First-principles data

hexagonal GaSBr (P6₃) by DFT-PBE → ΔEf -0.8 eV/atom
tetragonal Sn₂CsBr₄Cl (I4/mcm) by r2SCAN+rVV10 → volume per atom 33 Å^3/atom
cubic BeLiSb (F4̄3m) by DFT-r2SCAN → crystal density 4.50 g/cc, ΔE vs. competing phases -9 meV per atom, cohesive energy per atom 2.98 eV/atom
HSi2O3Cl (R3) by optB86b-vdW → exfoliation energy 12.0 meV Å⁻²
hexagonal Re₂W (P6/mmm) by DFT-PBE → ΔEf 0.3 eV/atom
trigonal Lu₂TlAsSe₂ (P3̄m1) by DFT-HSE06 → calculated bandgap energy 0.8 eV
hexagonal OsNiSi (P6̄2m) by DFT-r2SCAN → volume per atom 12 Å^3/atom
orthorhombic CrMn₂Cl₆ (Pnnm) by DFT-r2SCAN → calculated bandgap energy 0.9 eV
monoclinic Ru₂SnSe₂I₄ (C2/m) by DFT-r2SCAN → largest site-resolved magnetic moment 0.36 μB, magnetic polarization J 0.00 T, energetic preference for ferromagnetism over the lowest-lying alternative ordering -10 meV per magnetic atom
tetragonal WLiCsO₄ (I4̄) by DFT-PBE → volume per atom 23 Å^3/atom
triclinic AuCdF₇ (P1̄) by DFT-r2SCAN → crystal density 6.31 g/cc, ΔE vs. competing phases 14 meV per atom, cohesive energy per atom 2.69 eV/atom
orthorhombic Ga₂IrY (Cmcm) by DFT-PBE → ΔEf -0.8 eV/atom
trigonal Mn₂CaN₃ (P3₁12) by DFT-r2SCAN → crystal density 5.02 g/cc, ΔE vs. competing phases 119 meV per atom, cohesive energy per atom 4.48 eV/atom, total DOS at the Fermi energy 0.06 per eV per atom
hexagonal LiNaCO₃ (P6̄2m) by DFT-r2SCAN → volume per atom 11 Å^3/atom; vs measured: LiNaCO3 (P1): volume = 10.78 Å³/atom (295 K, diffraction)
rhombohedral Ir₂Sc₃ (R3̄) by DFT-r2SCAN → volume per atom 19 Å^3/atom
hexagonal AuCaSb (P6₃mc) by r2SCAN+rVV10 → crystal density 8.15 g/cc, ΔE vs. competing phases -112 meV per atom, cohesive energy per atom 3.85 eV/atom, total DOS at the Fermi energy 0.02 per eV per atom
cubic GaOsRuFe (F4̄3m) by DFT-r2SCAN → net magnetization 0.0 μ_B/atom
monoclinic Cs₃CoO₅ (C2/m) by r2SCAN+U → crystal density 4.42 g/cc, ΔE vs. competing phases 34 meV per atom
trigonal Be₂MgN₂ (P3̄m1) by DFT-HSE06 → calculated smallest direct band-gap energy Eg,dir 6.56 eV
orthorhombic Tl₂P₂S₆ (Immm) by r2SCAN+rVV10 → crystal density 4.54 g/cc, ΔE vs. competing phases -46 meV per atom, cohesive energy per atom 3.44 eV/atom
IrZnIn2 (P63/mmc) by DFT-r2SCAN → bulk modulus B 130 GPa
hexagonal Bi₂KO₃I (P6mm) by G0W0 from r2SCAN (with r2SCAN's spin-orbit coupling added) → calculated minimum direct band gap (G0W0+SOC) 5.22 eV, calculated Eg,dir − Eg (G0W0+SOC) 0.70 eV
orthorhombic AlAgNa₂P₂ (Ibam) by DFT-HSE06 → calculated smallest direct band-gap energy Eg,dir 1.77 eV, crystal density 3.41 g/cc, ΔE vs. competing phases -20 meV per atom
cubic PtBaO₃ (Pm3̄m) by vdW-DF3-opt2 → net magnetization 0.0 μ_B/atom
SrMg2Bi2 (P-3m1) by HSE06 with spin-orbit coupling → HSE06 direct–fundamental gap difference including SOC 0.00 eV, SOC-induced band gap narrowing (HSE06) 0.65 eV
CsInCl3 (Fm-3m) by DFT-HSE06 → calculated smallest direct band-gap energy Eg,dir 2.86 eV; vs measured: CsInCl3 (charge-ordered distorted double perovskite, I4/m): optical gap = 2.9 eV (300 K, optical absorbance in diamond anvil cell)
tetragonal Fe₂Cu₂Sr₃O₅Se₂ (I4/mmm) by DFT-r2SCAN → ΔEf -1.9 eV/atom
cubic MnPbO₃ (Fd3̄m) by DFT-r2SCAN → net magnetization 0.5 μ_B/atom
orthorhombic SnAg₂BaSe₄ (I222) by DFT-r2SCAN → net magnetization 0.0 μ_B/atom
rhombohedral Sr₂Ge₃O₈ (R3̄m) by DFT-HSE06 → ΔEf -2.1 eV/atom
trigonal Pd₂YLu₂ (P3m1) by DFT-r2SCAN → volume per atom 24 Å^3/atom
tetragonal MoU₄Si₃ (I4/mcm) by DFT-r2SCAN → largest site-resolved magnetic moment 1.81 μB, magnetic polarization J 0.00 T, modulus of the electron spin polarization P(EF) 0.0 %, energetic preference for ferromagnetism over the lowest-lying alternative ordering -31 meV per magnetic atom